{"formula": "Cr1 La1 O4 Sr1", "sg": "I4mm", "xc": "HSE06 hybrid DFT", "high-frequency relative permittivity": 4.39, "real part of the refractive index": 2.09, "Δn": 0.037, "normal-incidence reflectance below the band gap": 0.125, "electronic polarizability [Å³ per formula unit]": 11.8}
{"formula": "Ca2RuF8", "sg": "C2/m", "xc": "r2SCAN and HSE06", "high-frequency relative permittivity": 2.36, "ionic dielectric constant": 4.10, "real part of the refractive index": 1.54, "Δn": 0.055, "normal-incidence reflectance below the band gap": 0.045, "electronic polarizability [Å³ per formula unit]": 11.0}
{"formula": "calcite-type ferric borate", "xc": "HSE06 hybrid DFT", "high-frequency relative permittivity": 4.42, "real part of the refractive index": 2.10, "Δn": 0.069, "normal-incidence reflectance below the band gap": 0.126, "electronic polarizability [Å³ per formula unit]": 5.73, "experimental value": "refractive index 2.1 (calcite type, single crystal, at 525 nm)"}
{"formula": "Br1 K3 Mo2 O7", "sg": "P63/mmc", "xc": "r2SCAN meta-GGA", "high-frequency relative permittivity": 2.86, "ionic dielectric constant": 5.27, "real part of the refractive index": 1.69, "Δn": 0.036, "normal-incidence reflectance below the band gap": 0.066, "electronic polarizability [Å³ per formula unit]": 22.3}
{"formula": "SrLaPSe", "sg": "R3m", "xc": "r2SCAN and r2SCAN+rVV10", "high-frequency relative permittivity": 7.36, "ionic dielectric constant": 10.3, "real part of the refractive index": 2.71, "Δn": 0.174, "normal-incidence reflectance below the band gap": 0.213, "electronic polarizability [Å³ per formula unit]": 19.0}
{"formula": "Mg1 Se2 Zr1", "sg": "P63/mmc", "xc": "r2SCAN meta-GGA", "high-frequency relative permittivity": 14.1, "ionic dielectric constant": 3.54, "real part of the refractive index": 3.76, "Δn": 1.079, "normal-incidence reflectance below the band gap": 0.336, "electronic polarizability [Å³ per formula unit]": 15.7}
{"formula": "Lu3AlO6", "sg": "R-3", "xc": "r2SCAN meta-GGA", "high-frequency relative permittivity": 3.72, "ionic dielectric constant": 7.67, "real part of the refractive index": 1.93, "Δn": 0.017, "normal-incidence reflectance below the band gap": 0.101, "electronic polarizability [Å³ per formula unit]": 14.0}
{"formula": "Ga4 Se7 Sn1", "sg": "Pc", "xc": "r2SCAN and r2SCAN+rVV10", "high-frequency relative permittivity": 6.81, "ionic dielectric constant": 8.04, "real part of the refractive index": 2.61, "Δn": 0.115, "normal-incidence reflectance below the band gap": 0.199, "electronic polarizability [Å³ per formula unit]": 49.8}
{"formula": "Lu2(CN2)3", "sg": "R-3c", "xc": "r2SCAN meta-GGA", "high-frequency relative permittivity": 3.63, "ionic dielectric constant": 4.75, "real part of the refractive index": 1.91, "Δn": 0.556, "normal-incidence reflectance below the band gap": 0.097, "electronic polarizability [Å³ per formula unit]": 18.6}
{"formula": "K2C2O4·H2O", "sg": "C2/c", "xc": "HSE06 hybrid DFT", "high-frequency relative permittivity": 2.22, "real part of the refractive index": 1.49, "Δn": 0.110, "normal-incidence reflectance below the band gap": 0.039, "electronic polarizability [Å³ per formula unit]": 9.61}
{"formula": "K3NaRu2O8", "sg": "C2/c", "xc": "HSE06 hybrid DFT", "high-frequency relative permittivity": 2.88, "real part of the refractive index": 1.70, "Δn": 0.023, "normal-incidence reflectance below the band gap": 0.067, "electronic polarizability [Å³ per formula unit]": 21.2}
{"formula": "Ag1 Cr1 S4 Ti1", "sg": "I212121", "xc": "HSE06 hybrid DFT", "high-frequency relative permittivity": 10.1, "real part of the refractive index": 3.18, "Δn": 0.168, "normal-incidence reflectance below the band gap": 0.272, "electronic polarizability [Å³ per formula unit]": 24.2}
{"formula": "Ba1 Ga1 La1 O4", "sg": "P212121", "xc": "r2SCAN meta-GGA", "high-frequency relative permittivity": 4.04, "ionic dielectric constant": 17.4, "real part of the refractive index": 2.01, "Δn": 0.027, "normal-incidence reflectance below the band gap": 0.113, "electronic polarizability [Å³ per formula unit]": 12.9}
{"formula": "ZnFeRhO4", "sg": "Imma", "xc": "r2SCAN+U and HSE06", "high-frequency relative permittivity": 5.23, "ionic dielectric constant": 8.12, "real part of the refractive index": 2.29, "Δn": 0.108, "normal-incidence reflectance below the band gap": 0.153, "electronic polarizability [Å³ per formula unit]": 10.6}
{"formula": "Bi1 La3 O4 Se3", "sg": "Amm2", "xc": "r2SCAN meta-GGA", "high-frequency relative permittivity": 7.77, "ionic dielectric constant": 42.2, "real part of the refractive index": 2.79, "Δn": 0.983, "normal-incidence reflectance below the band gap": 0.223, "electronic polarizability [Å³ per formula unit]": 37.9}
{"formula": "Ag1 Ga1 S1 Te1", "sg": "I212121", "xc": "r2SCAN and r2SCAN+rVV10", "remark": "has imaginary modes", "high-frequency relative permittivity": 7.97, "real part of the refractive index": 2.82, "Δn": 0.064, "normal-incidence reflectance below the band gap": 0.227, "electronic polarizability [Å³ per formula unit]": 16.8, "maximum polar-mode LO frequency ωLO [1/cm]": 350}
{"formula": "zinc indium selenide", "sg": "P-42m", "xc": "r2SCAN and r2SCAN+rVV10", "high-frequency relative permittivity": 6.90, "ionic dielectric constant": 3.60, "real part of the refractive index": 2.63, "Δn": 0.006, "normal-incidence reflectance below the band gap": 0.201, "electronic polarizability [Å³ per formula unit]": 29.7, "experimental value": "ZnIn2Se4 (I-4): electronic permittivity 6.84 (film, nanostructure, transmittance and reflectance)"}
{"formula": "K2Na3P3O10", "sg": "C2/c", "xc": "r2SCAN meta-GGA", "high-frequency relative permittivity": 2.25, "ionic dielectric constant": 4.00, "real part of the refractive index": 1.50, "Δn": 0.022, "normal-incidence reflectance below the band gap": 0.040, "electronic polarizability [Å³ per formula unit]": 17.8}
{"formula": "B5 Ca1 F3 O7", "sg": "Cmc21", "xc": "HSE06 hybrid DFT", "high-frequency relative permittivity": 2.31, "real part of the refractive index": 1.52, "Δn": 0.092, "normal-incidence reflectance below the band gap": 0.043, "electronic polarizability [Å³ per formula unit]": 11.9}
{"formula": "Eu1 Li2 O4 Si1", "sg": "P3121", "xc": "HSE06 hybrid DFT", "high-frequency relative permittivity": 3.03, "real part of the refractive index": 1.74, "Δn": 0.007, "normal-incidence reflectance below the band gap": 0.073, "electronic polarizability [Å³ per formula unit]": 8.66}
{"formula": "CuNb2O6", "sg": "P-1", "xc": "r2SCAN and HSE06", "high-frequency relative permittivity": 4.45, "ionic dielectric constant": 10.6, "real part of the refractive index": 2.11, "Δn": 0.256, "normal-incidence reflectance below the band gap": 0.127, "electronic polarizability [Å³ per formula unit]": 14.3}
{"formula": "Fe2P-type barium iodide", "xc": "r2SCAN and r2SCAN+rVV10", "high-frequency relative permittivity": 4.14, "ionic dielectric constant": 7.05, "real part of the refractive index": 2.04, "Δn": 0.031, "normal-incidence reflectance below the band gap": 0.116, "electronic polarizability [Å³ per formula unit]": 15.2}
{"formula": "As1 In1 S3", "sg": "Cmc21", "xc": "r2SCAN and r2SCAN+rVV10", "high-frequency relative permittivity": 9.15, "ionic dielectric constant": 31.4, "real part of the refractive index": 3.02, "Δn": 0.864, "normal-incidence reflectance below the band gap": 0.253, "electronic polarizability [Å³ per formula unit]": 19.0}
{"formula": "molybdic oxide", "sg": "Cmcm", "xc": "HSE06 hybrid DFT", "high-frequency relative permittivity": 6.31, "real part of the refractive index": 2.51, "Δn": 0.935, "normal-incidence reflectance below the band gap": 0.185, "electronic polarizability [Å³ per formula unit]": 7.49, "experimental value": "MoO3 (Pnma): electronic permittivity 5.31, refractive index 2.3"}